We ran DFT (r2SCAN) on TaVGe (No. 62) and found that its volume is 15.1 Å³/atom.

When MoNiP (No. 62) is calculated with DFT (r2SCAN), the volume is 12.1 Å³/atom. In experiments on MoNiP (P-62m), the volume is 12.24 Å³/atom (diffraction).

We ran DFT (r2SCAN) on ordered BeMg$_{0.5}$Zn$_{2.5}$S$_4$ (No. 38) and found that its volume is 18.5 Å³/atom.

We ran DFT (PBEsol) on ordered Ba$_{0.5}$Sr$_{0.5}$Ga$_3$In (No. 99) and found that its volume is 23.4 Å³/atom.